{"formula": "hexagonal W5Ge3", "sg": "P6_3/mcm", "case": "on the lattice of Ta5Ge3", "xc": "PBE", "electronic density of states near the Fermi level (within about 0.4 eV) [states/eV per atom]": 0.791}
{"formula": "monoclinic Sc3BN4", "sg": "Pm", "case": "at 3 GPa", "xc": "r2SCAN", "me* [m_0]": 0.86}
{"formula": "tetragonal In5SbAs4", "sg": "I-4m2", "xc": "vdW-DF", "atomic volume [Å³ per atom]": 33}
{"formula": "In2O", "sg": "Pn-3m", "xc": "LDA", "remark": "doubtful: it includes the strain energy of another functional's geometry", "formation energy [eV per atom]": -0.4}
{"formula": "tetragonal WSO6", "sg": "P4/mmm", "xc": "PBE", "lowest Γ-point phonon frequency excluding acoustic modes (imaginary reported as negative) [cm-1]": -708.4}
{"formula": "tetragonal Nb2TaCN2", "sg": "I4mm", "case": "on the lattice of Nb2VCN2", "xc": "MS2", "computed bandgap energy [eV]": 0.0}
{"formula": "trigonal In2GaAl3N6", "sg": "P31m", "case": "P31m order with 33% unlike pairs", "xc": "HSE06", "computed bandgap energy [eV]": 2.3}
{"formula": "tetragonal YAgTe2", "sg": "P-42_1m", "case": "-1% uniaxial strain along [110]", "xc": "MACE-MPA-0 (machine-learned potential)", "atomic volume [Å³ per atom]": 30}
{"formula": "monoclinic In6Se5S", "sg": "Cm", "xc": "HSE06@PBE", "computed smallest direct gap [eV]": 1.091}
{"formula": "Ta3SiC4", "sg": "P-43m", "xc": "PBEsol", "atomic volume [Å³ per atom]": 13}
{"formula": "rhombohedral CaMgSeTe", "sg": "R3m", "xc": "revPBE+D3(BJ)", "directionally averaged hole effective mass (harmonic mean) [m_0]": 0.390, "polycrystalline shear modulus in the Voigt-Reuss-Hill approximation [GPa]": 33.98, "E_Hill [GPa]": 84.12, "elastic constant C11 [GPa]": 94.32, "elastic constant C12 [GPa]": 30.98}
{"formula": "NbW2ReS8", "sg": "Pmm2", "xc": "GFN1-xTB (tight binding)", "remark": "doubtful: it relaxed to a cell whose proportions differ from the given one's by over 8%", "computed bandgap energy [eV]": 0.7}
{"formula": "ZrO2", "sg": "P42/nmc", "case": "+1% uniaxial strain along [001]", "xc": "HSE06@PBE", "computed smallest direct gap [eV]": 6.225, "experimental value": "ZrO2 (tetragonal, P42/nmc): smallest direct gap = 5.87 eV (film, nanostructure, 5 nm layers in Al2O3 nanolaminate, Al2O3 absorption subtracted, optical transmission and reflection)"}
{"formula": "GeBi2S2Te2", "case": "sheet", "xc": "PBE", "remark": "doubtful", "conduction band minimum below the vacuum level [eV]": 4.8}
{"formula": "B2 TiRu", "sg": "Pm-3m", "xc": "PBE", "atomic volume [Å³ per atom]": 15, "experimental value": "volume = 14.47 Å³/atom (diffraction)"}
{"formula": "Al4P3As", "sg": "Amm2", "case": "+2.4% uniaxial strain along [010], other dimensions held", "xc": "PBEsol", "remark": "doubtful", "me* [m_0]": 0.30}
{"formula": "hexagonal TiSiC2", "sg": "P6_3mc", "case": "-3% uniaxial strain along [1-100]", "xc": "SevenNet-l3i5 (machine-learned potential)", "elastic strain energy [meV/atom]": 6.403, "uniaxial stress (tension positive) [GPa]": -5.679}
{"formula": "hexagonal MgTiHg6", "sg": "P-6m2", "xc": "PET-OMat-S (machine-learned potential)", "formation energy [eV per atom]": 0.0}
{"formula": "trigonal GaAlAsSb", "sg": "P3m1", "xc": "PBEsol", "formation energy [eV per atom]": -0.2}
{"formula": "monoclinic Cd3S2Se", "sg": "P2/m", "case": "-0.8% biaxial strain in the (001) plane", "xc": "PET-MAD-S 1.6 (machine-learned potential)", "elastic strain energy [meV/atom]": 1.076, "mean biaxial stress (tension positive) [GPa]": -1.028}
{"formula": "orthorhombic AlB2P3", "sg": "Cmc2_1", "case": "at 16 GPa", "xc": "r2SCAN", "atomic volume [Å³ per atom]": 13}
{"formula": "trigonal CdZnSSe", "sg": "P3m1", "xc": "PBEsol", "remark": "without LO-TO splitting", "maximum zone-center phonon frequency (no LO-TO splitting) [cm-1]": 278}
{"formula": "monoclinic Hg2NiNb2O8", "sg": "C2/c", "xc": "PBE+U", "lattice constant a [Å]": 19.99, "b [Å]": 6.285, "lattice parameter c [Å]": 5.392, "cell angle beta (conventional cell) [°]": 90.70}
{"formula": "rhombohedral Li2VNbO6", "sg": "R3", "xc": "HSE06", "computed bandgap energy [eV]": 3.9}
{"formula": "GeSi4C5", "sg": "Cm", "case": "+3% biaxial strain in the (100) plane", "xc": "r2SCAN", "atomic volume [Å³ per atom]": 11}
{"formula": "TaVSe5", "sg": "I4mm", "case": "at 4 GPa", "xc": "PBEsol", "relative volume change [%]": -9.623}
{"formula": "monoclinic TaMo3S7Te", "sg": "Cm", "xc": "r2SCAN+D3(BJ)", "⟨dNN⟩ (Mo site, 6-fold coordination) [Å]": 2.460}
{"formula": "trigonal In2PAs", "sg": "P3m1", "xc": "PET-OMat-S (machine-learned potential)", "lowest Γ-point phonon frequency excluding acoustic modes (imaginary reported as negative) [cm-1]": 45.68}
{"formula": "orthorhombic Fe4Co2PtNi", "sg": "Amm2", "case": "-1.2% uniaxial strain along [100]", "xc": "PBEsol", "electronic density of states near the Fermi level (within about 0.2 eV) [states/eV per atom]": 0.822, "spin polarization near EF [%]": -59.07, "largest local spin magnetic moment μ_spin [μB]": 2.704, "elastic strain energy [meV/atom]": 1.039, "uniaxial stress (tension positive) [GPa]": -2.507}
{"formula": "rhombohedral InSbTe3", "sg": "R3m", "case": "+2% uniaxial strain along [11-20]", "xc": "PBEsol+D3(BJ)", "remark": "doubtful", "electronic density of states near the Fermi level (within about 0.2 eV) [states/eV per atom]": 0.166}
{"formula": "SbO2", "sg": "Pna21", "xc": "PBEsol", "total-energy difference E − E_C2/c [meV/atom]": 0.34}
{"formula": "trigonal TaCrAlC", "sg": "P-3m1", "case": "at 15 GPa", "xc": "r2SCAN", "atomic volume [Å³ per atom]": 12}